DFT results

With r2SCANh, we obtain for BC$_2$N (space group R3m) a calculated least direct gap of 5.69 eV, a density of 3.53 g/cm³ and an energy above competing phases of 175 meV/atom.

Calculations on Bi$_2$PdCs$_2$ (space group Cmcm) with r2SCAN+rVV10 yield a density of 6.78 g/cm³, an energy above competing phases of 135 meV/atom, a cohesive energy of 2.59 eV/atom and a states at Fermi level of 0.81 per eV per atom.

With DFT-PBE, we obtain for WMnO₄ (space group F4̄3m) a calculated least direct gap of 2.54 eV.

Calculations on TlMn$_2$SbTe (space group I4mm) (transition: Néel) with r2SCAN fit to orders yield a Curie-Weiss temperature by the fit to orders of -1738 K, a magnon bandwidth by the fit to orders of 116 meV and a magnon speed by the fit to orders of 24.8 km/s.

With r2SCAN+rVV10, we obtain for TlCs$_2$Cl$_6$ (space group Fm$\bar{3}$m) a shear modulus of 4 GPa and a Young's modulus of 10 GPa.

Calculations on FeRbSiO$_4$ (space group P6$_3$) with r2SCAN+U yield a largest atomic moment of 3.82 μB, a magnetisation of 0.00 T and a lead of parallel spins over the best other order of -9 meV per magnetic atom.

Calculations on La$_2$IBr$_2$ (space group C2/m) with r2SCAN+rVV10 yield a formation energy of -1.72 eV/atom.

Calculations on TaKSe$_3$ (space group P2$_1$/c) with DFT-HSE06 yield a calculated least direct gap of 0.57 eV.

With DFT-r2SCAN, we obtain for RuTh$_2$C$_2$ (space group I4/mmm) a shear modulus of 55.3 GPa and a Young's modulus of 146 GPa.

With DFT-PBE, we obtain for LuRb$_2$Cl$_5$ (space group C2) a density of 3.32 g/cm³, an energy above competing phases of 7 meV/atom and a cohesive energy of 3.79 eV/atom.

With r2SCAN+rVV10, we obtain for InCd$_2$AgSe$_4$ (space group Pc) a density of 5.66 g/cm³, an energy above competing phases of 4 meV/atom and a cohesive energy of 3.02 eV/atom.

With DFT-r2SCAN, we obtain for Co1 K1 Na2 O4 (space group I-42m, No. 121) a density of 2.97 g/cm³ and a cohesive energy of 3.78 eV/atom.

With DFT-r2SCAN, we obtain for RuLuGe (space group Pnma) a net magnetic moment of 0.00 μB/atom.

Calculations on WV$_2$O$_8$ (space group C2) with DFT-HSE06 yield a calculated least direct gap of 2.68 eV.

Calculations on Rh$_2$BaB$_2$ (space group I4/mmm) with DFT-r2SCAN yield a density of 6.93 g/cm³, a cohesive energy of 5.64 eV/atom and a states at Fermi level of 0.22 per eV per atom.

Calculations on Mn4Pd5Sn4 (space group P-4m2) with DFT-r2SCAN yield a volume of 18.5 Å³/atom.

With DFT-PBE, we obtain for InPd$_9$ (space group I4/mmm) a net magnetic moment of 0.00 μB/atom.

Calculations on TlAu$_3$K$_2$ (space group P6$_3$/mmc) with DFT-r2SCAN yield a volume of 25.4 Å³/atom.

Calculations on Cu$_8$Mn$_5$Sb (space group Cmmm) with r2SCAN+rVV10 yield a net magnetic moment of 0.85 μB/atom.

Experiment gives Cs2S (Pnma) a volume of 39.93 Å³/atom (diffraction). With DFT-PBE, we obtain for Cs$_2$S (space group P4$_2$/mnm) a volume of 55.9 Å³/atom.

With HSE06+D3, we obtain for BrClO4 (space group P21) a net magnetic moment of 0.00 μB/atom.

Calculations on Y2GaAs (space group Cmcm) with DFT-r2SCAN yield a density of 5.46 g/cm³, an energy above competing phases of 15 meV/atom, a cohesive energy of 4.76 eV/atom and a states at Fermi level of 0.38 per eV per atom.

Calculations on TaLaBa$_2$O$_6$ (space group P2$_1$) with DFT-HSE06 yield a formation energy of -3.12 eV/atom.

Calculations on KScS2 (space group R-3m) with DFT-PBE yield a density of 2.64 g/cm³, an energy above competing phases of -159 meV/atom and a cohesive energy of 4.55 eV/atom.

With DFT-r2SCAN, we obtain for Ga$_2$EuH$_8$ (space group P$\bar{1}$) a formation energy of -0.18 eV/atom.

Experiment gives MgLiPO4 (Pnma) a volume of 10.05 Å³/atom (diffraction). With DFT-r2SCAN, we obtain for MgLiPO$_4$ (space group R3) a volume of 11.7 Å³/atom.

With r2SCAN+U, we obtain for Fe$_4$YO$_6$ (space group R$\bar{3}$m) a calculated band gap of 1.21 eV.

With DFT-r2SCAN, we obtain for Cu$_2$LiGe (space group Fm$\bar{3}$m) a shear modulus of 45 GPa and a Young's modulus of 118 GPa.

Calculations on PdPt3Se4 (space group Cmmm) with r2SCAN+rVV10 yield a formation energy of -0.33 eV/atom.

Calculations on MnSeO$_4$ (space group Cmcm) with PBEsol+DMFT at 600 K yield a magnetic ions' share of the states at the poorer edge of the gap by DMFT, taken as 0 if there is no gap or a wide band sets it of 0.0 % and a mean lasting moment of the Mn atoms by DMFT of 4.8 μB.

Calculations on defect pyrochlore W$_2$CsO$_6$ with r2SCAN+rVV10 yield a calculated band gap of 0.00 eV.

In experiments on EuI2 (monoclinic, P21/c), the density is 5.5 g/cm³ (298 K). With DFT-r2SCAN, we obtain for EuI2 (space group Pnma) a density of 5.30 g/cm³, an energy above competing phases of -270 meV/atom and a cohesive energy of 3.43 eV/atom.